compound & space group & system & expt. & method & remark & result \\
\hline
hafnium titanate & #8 & +2% axial strain in the [010] direction & - & GGA-PBE & - & mean atomic volume 13.7 Å3/atom \\
W$_2$RuFe$_3$ & #40 & +1% equibiaxial strain in (010) & - & WC & doubtful & average DOS within approximately ±0.4 eV of the Fermi level 1.156 states/eV per atom; spin polarization near the Fermi level 6.42 %; maximum spin magnetic moment on a single atom 1.248 μ_B \\
ScInGa$_2$O$_6$ & #146 & (0001) in-plane biaxial strain of +1.5%, no out-of-plane cell relaxation & - & GGA-PBEsol & - & electron effective mass 0.29 m0 \\
CrOCl & P2/c & - & - & SCAN & doubtful & electron effective mass 2.31 m0 \\
SnGeO2S2 & Cmmm & - & - & GGA-PBE & - & mean atomic volume 15.9 Å3/atom \\
Si$_{11}$GeN$_{16}$ & #1 & +2% axial strain in the [001] direction & - & r2SCAN meta-GGA & - & energy relative to the unstrained structure 4.503 meV per atom; tension-positive uniaxial stress 7.101 GPa \\
ZrRu3C & Pm-3m & at 6 GPa & - & GGA-PBE & - & mean atomic volume 13.5 Å3/atom \\
HgBa$_2$CuO$_4$ & #123 & - & - & r2SCAN meta-GGA & - & average DOS within approximately ±0.2 eV of the Fermi level 0.088 states/eV per atom \\
FeNi2Pt & Pmmm & - & - & r²SCAN+rVV10 & - & mean atomic volume 12.2 Å3/atom \\
wurtzite BeSe & P63mc & - & - & GFN1-xTB (tight binding) & - & G$_H$ 69.37 GPa; Hill Young's modulus E$_H$ 165.1 GPa; c$_{11}$ 188.0 GPa; c$_{12}$ 48.61 GPa; c$_{13}$ 26.37 GPa; c$_{33}$ 219.5 GPa \\
Ga$_4$SbAs$_3$ & #215 & - & - & PBE+D3 & - & ΔE$_f$ -0.30 eV/atom \\
AgCo & #187 & - & - & MACE-MPA-0 (machine-learned potential) & - & mean atomic volume 14.7 Å3/atom \\
In$_2$GaTlTe$_6$ & #187 & - & - & GGA-PBE & doubtful: it includes the strain energy of another functional's geometry & ΔE$_f$ 0.00 eV/atom \\
magnesium metasilicate & #12 & +1.5% axial strain in the [010] direction & - & SevenNet-0 (machine-learned potential) & - & softest optical mode frequency at q = 0 (negative if unstable) 139.6 cm^-1 \\
GeSiO$_4$ & #69 & at p = 4 GPa & - & GGA-PBE & - & electron effective mass 0.55 m0 \\
D019 Ti$_3$Ga & #194 & -0.75% axial strain in the [11$\bar{2}$0] direction & unstrained Ti3Ga (P63/mmc): volume = 16.54 Å³/atom (diffraction) & rev-vdW-DF2 & - & mean atomic volume 16.0 Å3/atom \\
MnFePd & #156 & - & - & GGA-PBE & not the ground state & ΔE$_f$ 0.04 eV/atom \\
yttrium oxide & #11 & -0.75% equibiaxial strain in (010) & unstrained Y2O3 (cubic, Ia-3): band gap = 5.6 eV & r2SCAN meta-GGA & - & theoretical lowest direct bandgap 3.323 eV \\
MgCl2 & - & sheet & - & GGA-PBE & - & theoretical lowest direct bandgap 6.146 eV \\
CdCuSSe & R3m & - & - & SevenNet-0 (machine-learned potential) & - & ΔE$_f$ -0.18 eV/atom \\
Mn$_2$AuZn & #123 & sheared by +3.38% between the [001] and [110] axes & - & SevenNet-l3i5 (machine-learned potential) & doubtful: it relaxed to a cell whose proportions differ from the given one's by over 8% & energy relative to the unstrained structure 2.585 meV per atom; shear stress component 1.548 GPa \\
Tm$_3$Fe$_3$Bi$_4$ & #43 & - & - & GGA-PBE & - & ΔE$_f$ -0.15 eV/atom \\
NaLiAu$_2$ & #123 & at p = 2 GPa & - & PW91 & - & theoretical band gap 0.00 eV \\
ZrTaGe2 & P4/mmm & - & - & MACE-MPA-0 (machine-learned potential) & - & G$_H$ 61.93 GPa; Hill Young's modulus E$_H$ 161.1 GPa; c$_{11}$ 220.2 GPa; c$_{12}$ 153.6 GPa; c$_{13}$ 33.54 GPa; c$_{33}$ 328.8 GPa \\